Computed values

1. Cd3Cu2P10 [R3m], -1% [1-100] uniaxial strain: PET-OMat-S (machine-learned potential) volume 19.8 Å³/atom
2. Zn3Pb2P2O2 [I4/mmm], -3.6% [100] uniaxial strain: DFT (LDA) calculated band gap 0.00 eV
3. PbSi2 [P3m1]: DFT (LDA) volume 24.6 Å³/atom
4. Pt3PdGe2Si2 [Pm], +0.8% uniaxial strain along [001]: DFT (PBEsol) volume 15.5 Å³/atom
5. Bi3SbPO4Cl [Cm], +2.4% biaxial strain in the (001) plane: CHGNet 0.3.0 (machine-learned potential) volume 20.3 Å³/atom
6. ordered VTa0.5Nb0.5O4 [Immm], +1.6% [001] uniaxial strain: SevenNet-0 (machine-learned potential) volume 11.8 Å³/atom
7. ordered In0.75Ga0.25N [Pm], -1% (001) biaxial strain: DFT (PBE) longest distance from Ga to its first shell of neighbours 2.046 Å, strain normal to the (001) plane 0.801 %
8. SnGeO4 [Pnc2]: DFT (PBEsol) volume 10.6 Å³/atom
9. MoSeTe, sheet: r2SCAN+rVV10 electron affinity 3.70 eV
10. ordered W0.5Mo0.5Se2 [Pmma]: optB88-vdW electron effective mass 0.70 m_e
11. CuNiTi2 [P21/m], +1.5% [001] uniaxial strain: MACE-MPA-0 (machine-learned potential) energy relative to the unstrained cell 1.599 meV/atom, uniaxial stress, positive in tension 2.429 GPa
12. ZrSSe, sheet, isotropic in-plane strain of +3%: DFT (PBEsol) (remark: doubtful) ionization potential 5.96 eV
13. NbRuSr2O6 [P4/mmm]: DFT (r2SCAN) (remark: doubtful) spin polarisation near the Fermi level -77.02 %
14. Ni2PtZrSi4 [Pm], [010], [001] shear strain component = +4.5%: rSCAN calculated band gap 0.00 eV
15. MoW2Ta2N5 [P3m1]: PET-MAD-S 1.6 (machine-learned potential) (remark: without LO-TO splitting) highest zone-center phonon 544 cm-1
16. wurtzite GaP [P63mc], +1.2% [11-20] uniaxial strain: DFT (PBE) volume 21.0 Å³/atom [observed: unstrained GaP (F-43m): volume = 20.24 Å³/atom (diffraction)]